Simulation summary

r2SCAN run on CuNb3Ru4 (No. 139), under biaxial strain of -3.6% in the (001) plane, other dimensions fixed finished: lowest optical-branch frequency at the BZ center (negative for an imaginary mode) = 118.0 cm⁻¹
rVV10 run on α-SnO (P4/nmm), -3% uniaxial strain along [110], other dimensions held finished: lowest optical-branch frequency at the BZ center (negative for an imaginary mode) = 108.3 cm⁻¹
r2SCAN run on AlFeLa2O6 (No. 87), under biaxial strain of +3% in the (001) plane, other dimensions fixed (remark: not the ground state) finished: lowest optical-branch frequency at the BZ center (negative for an imaginary mode) = -98.96 cm⁻¹
PBEsol run on Sn2Pb3Se2Te3 (R3m) finished: lowest optical-branch frequency at the BZ center (negative for an imaginary mode) = 34.24 cm⁻¹
PBEsol run on Cu2HfRh4Zr5 (No. 107), (110) plane strained biaxially by +3% finished: lowest optical-branch frequency at the BZ center (negative for an imaginary mode) = 30.42 cm⁻¹
PBEsol run on Ga (gallium) (No. 63), 9 GPa finished: lowest optical-branch frequency at the BZ center (negative for an imaginary mode) = 60.83 cm⁻¹
EAM (force field) run on L12-ordered AgCu3 finished: lowest optical-branch frequency at the BZ center (negative for an imaginary mode) = 118.2 cm⁻¹
PET-OMat-S (machine-learned potential) run on D022 niobium trialuminide, -1% strain applied along the [100] axis finished: lowest optical-branch frequency at the BZ center (negative for an imaginary mode) = 175.0 cm⁻¹
r2SCAN+D3(BJ)-ATM run on Br3CsPd (No. 12), (100) plane strained biaxially by +4.5% finished: lowest optical-branch frequency at the BZ center (negative for an imaginary mode) = 20.29 cm⁻¹, mean electronic dielectric constant ε∞ = 3.493, long-wavelength index of refraction (isotropic average) = 1.869
LDA run on Cd2SeTe2Zn (No. 119), strained +1.2% in shear between [001] and [100] finished: lowest optical-branch frequency at the BZ center (negative for an imaginary mode) = 40.56 cm⁻¹
r2SCAN run on CdIn2S4 (I-42m) finished: lowest optical-branch frequency at the BZ center (negative for an imaginary mode) = 67.51 cm⁻¹, mean electronic dielectric constant ε∞ = 5.412, long-wavelength index of refraction (isotropic average) = 2.326 [experimental value: CdIn2S4 (Fd-3m): electronic permittivity 6.5, refractive index 2.55]
MACE-MPA-0 (machine-learned potential) run on Mn2Ni3Y (No. 191) finished: lowest optical-branch frequency at the BZ center (negative for an imaginary mode) = 44.99 cm⁻¹
PBEsol run on Au2InPd (No. 216) finished: lowest optical-branch frequency at the BZ center (negative for an imaginary mode) = 97.25 cm⁻¹
r2SCAN run on CsI2 (No. 12), under biaxial strain of +2% in the (100) plane, other dimensions fixed finished: lowest optical-branch frequency at the BZ center (negative for an imaginary mode) = 12.25 cm⁻¹, mean electronic dielectric constant ε∞ = 3.848, long-wavelength index of refraction (isotropic average) = 1.962
r2SCAN run on Ni5Pt (No. 187), (0001) plane strained biaxially by -0.75% (remark: doubtful: the run may have ended in a false, metastable or unconverged electronic or spin state) finished: lowest optical-branch frequency at the BZ center (negative for an imaginary mode) = -309.0 cm⁻¹
MEAM (force field) run on Co3Ni (No. 221) finished: lowest optical-branch frequency at the BZ center (negative for an imaginary mode) = 208.6 cm⁻¹
PBEsol run on AgAlO2 (silver aluminate) (No. 33), under biaxial strain of -3.6% in the (001) plane, other dimensions fixed finished: lowest optical-branch frequency at the BZ center (negative for an imaginary mode) = 52.93 cm⁻¹
PBEsol run on Cd4Te7Zn3 (No. 160) finished: lowest optical-branch frequency at the BZ center (negative for an imaginary mode) = 18.13 cm⁻¹
PBEsol run on Fr4Na4SeTe3 (No. 107), under uniaxial strain of +3% in the [110] direction, other dimensions fixed finished: lowest optical-branch frequency at the BZ center (negative for an imaginary mode) = 25.48 cm⁻¹
HSE06 run on MgPt2Y (No. 123) finished: lowest optical-branch frequency at the BZ center (negative for an imaginary mode) = 97.08 cm⁻¹
PBEsol run on Hf2InLi (No. 123) finished: lowest optical-branch frequency at the BZ center (negative for an imaginary mode) = 91.75 cm⁻¹, phonon-limited in-plane resistivity ρab at room temperature = 34.20 micro-ohm cm, phonon-limited electrical resistivity ρc at room temperature = 30.75 micro-ohm cm, total EPC strength λ = 0.210, mean free path le of conduction electrons at room temperature = 7.999 nm
r2SCAN run on löllingite-type ruthenium diarsenide, +1% strain applied along the [001] axis finished: lowest optical-branch frequency at the BZ center (negative for an imaginary mode) = 133.6 cm⁻¹, average lattice thermal conductivity at room temperature = 33.85 W m-1 K-1, average κL at room temperature (isotopically pure) = 37.07 W m-1 K-1 [experimental value: unstrained RuAs2 (Pnnm): thermal conductivity 16 W/(m K) (polycrystal, 295 K, laser flash)]
r2SCAN run on CsRbThSnS4 (P2/m) finished: lowest optical-branch frequency at the BZ center (negative for an imaginary mode) = -27.21 cm⁻¹
HSE06 run on Pd5Cd (P4/mmm) finished: lowest optical-branch frequency at the BZ center (negative for an imaginary mode) = 64.39 cm⁻¹